Calculated properties

formula  space group  case  expt.  functional  volume [Å³ per atom]
monoclinic PdPtSSe₃  C2/m  P1̄-ordered, unlike-pair fraction 46%  -  r2SCAN+D3(BJ)  19.6
Sc2Zn2O5  P-3m1  -  -  rev-vdW-DF2  11.5
tetragonal AuCuF₂Pb₂S₂  P4̄m2  -  -  LAK  18.9
monoclinic InSeTl  C2/m  +0.5% (001) biaxial strain  -  PET-OMAD-S (machine-learned potential)  28.7
rhombohedral H₆PbZn  R3̄m  -  -  PBEsol  8.7
Ta4AlGe  I422  -  -  r2SCAN+SOC  16.8
orthorhombic GeSi₃W₂  Amm2  -  -  PBEsol  14.0
rhombohedral BiC₃LuN₆  R3  -  -  HSE06  16.4
tetragonal Al₂Ru  I4/mmm  -0.75% (100) biaxial strain  -  r2SCAN  13.6
monoclinic NbPd₆Ta  P2₁/m  -  -  PBEsol  15.0
tetragonal Ag₆As₂Sr  P4/mmm  at p = 6 GPa  -  r2SCAN  18.8
tetragonal Co₃Pd₂Si₅  P4/mmm  -  -  r2SCAN  11.8
tetragonal CaCuGa₂Pd  I4̄m2  at p = 10 GPa  -  PBEsol  16.2
monoclinic CdHgS₄Tl₄  P2/m  -  -  PET-OMAD-S (machine-learned potential)  26.3
trigonal Mn₈MoW₃  P3m1  -  -  OFR2  12.0
α-NbO₂  I4₁/a  -1% (001) biaxial strain  unstrained NbO2 (I41/a): volume 11.72 Å³/atom (diffraction)  rev-vdW-DF2  11.7
trigonal Hf₆NO  P3̄  -1% (0001) biaxial strain  -  PET-MAD-S 1.6 (machine-learned potential)  16.9
4H-CSi  -  initial structure: P63mc  CSi (51-layer polytype, R3m): volume 10.34 Å³/atom (diffraction)  LDA  10.1
trigonal SeSn₃Te₂  P3̄m1  P3̄m1-ordered, unlike-pair fraction 17%  -  r2SCAN  30.5
rhombohedral MnO₃Sr  R3̄c  magnetic ordering: ferromagnetic  MnO3Sr (P63/mmc): volume 11.64 Å³/atom (diffraction)  PBEsol  10.8
orthorhombic Al₄CoNiRu₂  Immm  -  -  SevenNet-0 (machine-learned potential)  12.8
B1 InSb  -  at p = 1 GPa  InSb (F-43m) at ambient pressure: volume 33.98 Å³/atom (diffraction)  PBEsol  27.1
In4Al3P6Sb  R3m  -  -  SOGGA  24.1
orthorhombic CrHfN₄Ti₂  Cmmm  uniaxial strain ε = +1% along [010]  -  PET-OMat-S (machine-learned potential)  10.0